Compound & Symmetry & Theory & Mean atomic volume [Å3/atom] & expt. \\
\hline
β-gallium oxide & C2/m & LDA & 10.6 & volume = 10.44 Å³/atom (273 K, diffraction) \\
RbCdF$_{3}$ (rubidium cadmium fluoride) & Pm-3m & RPBE & 18.8 & - \\
PtAu & P4/mmm & r2SCAN & 16.4 & - \\
Na$_{3}$CoF$_{6}$ (sodium hexafluorocobaltate(III)) & Fm-3m & PBEsol & 13.3 & - \\
Cd$_{2}$Zn$_{4}$S$_{3}$TeSe$_{2}$ & Cm & PBE & 24.6 & - \\
Ti$_{2}$ZnSn & Pmmm & PET-OMAD-S (machine-learned potential) & 16.7 & - \\
IrNiSi$_{2}$ & Pmm2 & SevenNet-0 (machine-learned potential) & 12.8 & - \\
epsilon-FeSi-type nickel monosilicide & - & r2SCAN & 11.1 & NiSi (Pnma): volume = 12.15 Å³/atom (diffraction) \\
Ge$_{2}$N$_{2}$O & Cmc2$_{1}$ & SevenNet-0 (machine-learned potential) & 14.3 & volume = 13.68 Å³/atom (diffraction) \\
CaCdSn$_{2}$O$_{6}$ & R3 & SevenNet-0 (machine-learned potential) & 13.7 & - \\
SrPbTiSnO$_{6}$ & F-43m & PBE+U & 13.2 & - \\
hcp aluminum & - & MEAM (force field) & 16.7 & Al (Fm-3m): volume = 16.41 Å³/atom (diffraction) \\
hexagonal-diamond Ge & P63/mmc & PET-OMat-S (machine-learned potential) & 24.0 & Ge (Fd-3m): volume = 22.63 Å³/atom (diffraction) \\
Ga$_{2}$PSb & Cm & PBEsol & 24.2 & - \\
B33 ZrNi & Cmcm & MACE-MPA-0 (machine-learned potential) & 16.8 & volume = 16.65 Å³/atom (diffraction) \\
Hg$_{2}$SiO$_{4}$ & Fddd & MACE-MPA-0+D3(BJ) (machine-learned potential) & 14.6 & - \\
tetragonal zircon bismuth vanadate & - & PET-OMat-S (machine-learned potential) & 14.9 & volume = 14.63 Å³/atom (diffraction) \\
FeB-type titanium monosilicide & Pnma & PET-OMat-S (machine-learned potential) & 14.9 & - \\
Ga$_{4}$SbP$_{3}$ & P-43m & PBEsol & 22.0 & - \\
CuAgBr$_{2}$ & P-4m2 & GFN1-xTB (tight binding) & 27.8 & - \\
Li$_{3}$Al$_{2}$GaO$_{6}$ & P31m & MACE-MPA-0 (machine-learned potential) & 10.6 & - \\
MgZnO$_{2}$ & Pmc2$_{1}$ & r2SCAN & 11.8 & - \\
Al$_{10}$As$_{2}$Sb$_{3}$P$_{5}$ & Pm & PBEsol & 23.3 & - \\
B12P6As3BiSb2 & Pm & GFN1-xTB (tight binding) & 13.5 & - \\